| crystal | symmetry | system | method | remark | result | lab value |
|---|---|---|---|---|---|---|
| rhombohedral GeTe | - | uniaxial strain ε = -3% along [1-100] | DFT (PBE) | - | volume 29 Å³ per atom | unstrained GeTe (Fm-3m): volume = 26.81 Å³/atom (diffraction) |
| α-Ca | - | (111) plane strained biaxially by +2% | DFT (PBEsol) | - | lattice constant a 5.508 Å; density 1.594 g/cm³; mean distance to the nearest neighbour 3.854 Å; shortest distance from Ca to its first shell of neighbours 3.854 Å; longest distance from Ca to its first shell of neighbours 3.935 Å; strain normal to the (111) plane -1.152 % | unstrained Ca (fcc, Fm-3m): a = 5.56 Å (X-ray diffraction); unstrained Ca (α, Fm-3m): density = 1.55 g/cm³ (300 K) |
| orthorhombic ordered Nb0.5Ta0.5W | Cmm2 | - | PET-OMat-S (machine-learned potential) | without LO-TO splitting | highest zone-center phonon frequency 202 cm⁻¹ | - |
| trigonal Ta2WCN2 | P3m1 | - | DFT (PBE) | - | formation energy -0.8 eV per atom | - |
| cubic BaF2 | Fm-3m | at 2.5 GPa | LDA (VWN) | doubtful | hole mass (harmonic mean over directions) 3.285 m_e | - |
| TaVMoP3 | P-6 | - | PET-OMAD-S (machine-learned potential) | - | volume 14 Å³ per atom | - |
| zinc-blende CdSe | F-43m | pressure: 1.5 GPa | Stillinger-Weber (force field) | - | volume 27 Å³ per atom | CdSe (P63mc) at ambient pressure: volume = 28.05 Å³/atom (diffraction) |
| Si2CSn | Fmm2 | +1% uniaxial strain along [001] | r2SCAN meta-GGA | - | lattice constant a 3.670 Å; lattice constant b 8.925 Å; lattice constant c 9.160 Å; density 4.137 g/cm³; mean distance to the nearest neighbour 1.997 Å; shortest distance from C to its first shell of neighbours 1.920 Å | - |
| rhombohedral CdCl2 | R-3m | uniaxial strain ε = +1.6% along [11-20] | HSE06@PBE | - | calculated band gap 4.7 eV | unstrained CdCl2 (R-3m): band gap = 6.4 eV (single crystal, near-normal-incidence reflectance) |
| rhombohedral AlBNAs | R3m | uniaxial strain ε = -3% along [0001] | HSE06 hybrid DFT | - | calculated smallest direct gap 1.749 eV | - |
| trigonal AgCu2Al | P-3m1 | - | WC | - | density of states within about 0.2 eV of the Fermi level 0.273 states/eV per atom; mean Fermi velocity 8.021 10⁵ m/s | - |
| orthorhombic TaW2Mo | Pmmm | - | DFT (PBE) | - | volume 16 Å³ per atom | - |